[HSE06] AgCrP2S6 in No. 13 (remark: not the ground state): computed band gap = 2.07 eV [experiment: optical gap 1.32 eV (300 K, absorption onset from transmission and reflection)]
[HSE06] Sb2O5 in No. 55: computed band gap = 1.04 eV [experiment: Sb2O5 (phase not stated): band gap 3.0 eV (anodic passive film on the metal)]
[HISS] MnFe2Co4Pt2 in No. 156, biaxial ε_∥ = -2%, (0001) plane: computed band gap = 0.00 eV
[LDA] HfZr2Zn3 in No. 123: computed band gap = 0.00 eV
[r2SCAN] Sr6ZnAl in No. 69: computed band gap = 0.00 eV
[HSE03] VZr3Se5Te3 in No. 156: computed band gap = 0.00 eV
[PBEsol] Gd3MgCd12 in No. 187: computed band gap = 0.00 eV
[SG4] In2SnI4 in No. 12: computed band gap = 1.33 eV
[r2SCAN] TaRuCu4 in F-43m: computed band gap = 0.00 eV
[HSEsol] TiNiAl6 in No. 5, -2.4% axial strain in the [100] direction: computed band gap = 0.00 eV
[r2SCAN0] Ge7Se6Te in C2/m, at 1.5 GPa (remark: doubtful): computed band gap = 0.73 eV
[DSH] orthorhombic PbCl2, strained +1.5% in shear between [010] and [100]: computed band gap = 5.54 eV [experiment: PbCl2 (Pnma): band gap 4.86 eV (probably a direct gap, at an unstated temperature, from optical spectra, on microcrystals embedded in NaCl)]
[r2SCAN+D3(BJ)] SnTeSe4 in C2/m: computed band gap = 0.38 eV
[B1WC] Na3TaF8 in No. 15, (100) in-plane biaxial strain of +2%, no out-of-plane cell relaxation: computed band gap = 6.74 eV
[r2SCAN] Pb4CdS3Se2 in I4/mmm: computed band gap = 0.60 eV
[HSE06] AgC2N3 in No. 62 (remark: doubtful: it relaxed to a cell whose proportions differ from the given one's by over 8%): computed band gap = 5.28 eV
[LDA] CoPtSi4 in P4/mmm: computed band gap = 0.00 eV
[HSE06] HfTaW2Si4 in No. 47: computed band gap = 0.00 eV
[HSE06] BiTlF6 in Fm-3m, -2.4% uniaxial strain along [001]: computed band gap = 3.36 eV
[EV93] MgSiO3 in No. 14, biaxial ε_∥ = +2%, (100) plane: computed band gap = 5.45 eV [experiment: unstrained MgSiO3 (enstatite, Pbca): band gap 8.8 eV (300 K, normal-incidence specular reflectance)]
[HSE06] MgSnF6 in No. 225: computed band gap = 7.48 eV
[HSE06] HgSb2 in P-3m1: computed band gap = 0.00 eV
[DSH+SOC] C8H5ClAs4 in No. 2: computed band gap = 2.57 eV
[HSE06] NaCaInF6 in P3: computed band gap = 6.71 eV
[HSE06] GdSBr in P4/nmm: computed band gap = 1.48 eV
[LDA] InBi in P-6m2, -1% uniaxial strain along [0001]: computed band gap = 0.00 eV
[optB88-vdW] IrCoNi4Al6 in No. 107: computed band gap = 0.00 eV
[HSE06] SrSiVBiO8 in No. 143: computed band gap = 2.83 eV
[PBEsol] Mg2SnSe4 in No. 227, biaxial ε_∥ = -0.8%, (001) plane: computed band gap = 0.00 eV
[revTPSS] CeLaCd3Pb3 in No. 115: computed band gap = 0.00 eV
[r2SCAN] MnCo3 in No. 166: computed band gap = 0.00 eV
[HSE06] Sr2NiO3I in No. 129: computed band gap = 0.00 eV